Calculated properties

LAK gives Cs2AgSbBr6 double perovskite in Fm-3m a hole effective mass mh* harmonically averaged over directions of 0.393 m₀.

In the lab, unstrained Cu2NiSn (Fm-3m) shows a volume of 13.26 Å³/atom (diffraction). SevenNet-0 (machine-learned potential) predicts that orthorhombic Cu2NiSn in Amm2 (-2% isotropic strain within the (001) plane) has a V/N of 14 Å3/atom.